Compound & Space group & Functional & Modulus of rigidity (G) [GPa] & E [GPa] & expt. \\
\hline
monoclinic InSeF & C2/m & r²SCAN+rVV10 & 12 & 31 & - \\
tetragonal Zn5Sn2Si3N10 & I-4 & r²SCAN+rVV10 & 97 & 249 & - \\
tetragonal Ni2CuZn & P4/mmm & r2SCAN & 69 & 184 & - \\
monoclinic Rb2WO4 & C2/m & r2SCAN & 10 & 27 & - \\
Nd3Ni4As4 & Immm & r2SCAN & 63 & 160 & - \\
Cu3Mg16O19 & P1 & r²SCAN+U & 116 & 284 & - \\
monoclinic LaCoO3 & P21/m & r²SCAN+U & 54 & 146 & LaCoO3 (R-3c): Young's modulus = 83 GPa (ceramic) \\
Rb4NaIn2TaSe8 & P42/nmc & r²SCAN+rVV10 & 12 & 31 & - \\
orthorhombic Sr6Rh & Pnma & r²SCAN+D3 & 9 & 22 & - \\
RhSn & P213 & r2SCAN & 63 & 166 & - \\
Nb3Mo2Ge3C & P63/mcm & r2SCAN & 102 & 264 & - \\
tetragonal LaRuAl4Si2 & P4/mmm & r2SCAN & 58 & 148 & - \\
cubic Co2WAl & Fm-3m & r2SCAN & 117 & 302 & - \\
orthorhombic Al12O17 & Cmcm & r²SCAN+rVV10 & 75 & 194 & - \\
triclinic CsMg4B3N6 & P-1 & r2SCAN & 20 & 53 & - \\
tetragonal CdZnTe2 & P-4m2 & r²SCAN+rVV10 & 18 & 48 & - \\
orthorhombic SrRuO3 & Cmcm & r2SCAN & 93 & 235 & SrRuO3 (Pnma): shear modulus = 60.1 GPa (sound velocities), Young's modulus = 161 GPa (sound velocities) \\
Sc2Co3Si5 & C2/c & r2SCAN & 90 & 228 & - \\
LiGaTe2 & Pna21 & r²SCAN+rVV10 & 14 & 37 & - \\
orthorhombic RhIrGe & Pnma & r2SCAN & 82 & 221 & - \\
In & Cmcm & r²SCAN+rVV10 & 11 & 30 & In (A6 (tetragonal), I4/mmm): shear modulus = 3.63 GPa; In (I4/mmm): Young's modulus = 10.8 GPa (annealed) \\
orthorhombic Zn3AsTe2 & Cmc21 & r2SCAN & 15 & 41 & - \\
Tl2Sc6Sb3Te6 & P-31m & PBEsol & 21 & 54 & - \\
LaRu2ZnP & P4/nmm & r2SCAN & 60 & 158 & - \\
tetragonal TiNb3Al8 & I4/mmm & r2SCAN & 101 & 242 & - \\
monoclinic RbNb4O10 & P21/c & r2SCAN & 21 & 54 & - \\
orthorhombic PdBi2 & Pnnm & r2SCAN & 22 & 59 & - \\
tetragonal AgPN2 & I-42d & r2SCAN & 89 & 231 & - \\
monoclinic CsLa4InTe4 & P2/m & r²SCAN+rVV10 & 20 & 51 & - \\
K3Cu2Au11 & Immm & r2SCAN & 28 & 76 & - \\
cubic Cd2Al3S6 & I-43m & r²SCAN+rVV10 & 14 & 36 & - \\
cubic InTaF6 & Ia-3 & r2SCAN & 6 & 15 & - \\